DFT results

Pb2SnSe3 (I4/mmm), (100) facet, 8.6 Å film by r²SCAN+rVV10 => computed direct gap E_g,dir 1.131 eV [expt.: Pb2SnSe3 (alloy, Fm-3m): band gap 0.1 eV (film, doped, 2 K, infrared Landau-level magneto-spectroscopy)]
permingeatite (Cu3SbSe4), Sn_Sb, 1 in 4 by MACE-MPA-0 (machine-learned potential) => energy of substitution -0.8 eV
PbCdTe2 (R-3m), (11-20) facet, 6.6 Å film by PBEsol => surface energy per unit area 0.4 J/m^2
rock-salt YN (Fm-3m) by PBEsol (remark: doubtful: the gap is so narrow that the bands may be crossed or inverted) => computed direct gap E_g,dir 0.452 eV [expt.: smallest direct gap 1.45 eV (powder, optical absorption edge)]
hcp Al (P6_3/mmc), V_Al^{×}, 36-atom cell by PBEsol => electronic density of states near the Fermi level (within about 0.4 eV) 0.402 states/eV per atom
ordered HgS0.5Se0.25Te0.25 (Cm), (010) facet, 10.8 Å film by PBEsol => surface energy per unit area 0.2 J/m^2
Cr2Se2Te (R3m), sheet, 3 layers by TPSS (remark: doubtful) => work function φ 5.4 eV
GePbN2O (Cm) by PBEsol+D3(BJ) (remark: doubtful: it relaxed to a cell whose proportions differ from the given one's by over 8%) => directional harmonic mean hole mass ⟨1/m_h*⟩⁻¹ 2.722 m0
Cs3NbO8 (I-42m), V_Cs^{×} (8-fold site), 48-atom cell by r2SCAN => computed largest gap near E_F 3.218 eV, computed highest occupied to lowest unoccupied eigenvalue gap 0.000 eV
CoZnTe2 (R3m), (11-20) facet, 6.2 Å film by PBEsol => net magnetic moment μ 0.5 μ_B/atom
orthorhombic NiGe, (001) facet, 11.5 Å film by LDA (remark: doubtful: it includes the strain energy of another functional's geometry) => surface energy per unit area 1.8 J/m^2
YScN2 (P4/mmm), (110) surface, 11.8 Å film by LDA => computed electronic band gap 0.0 eV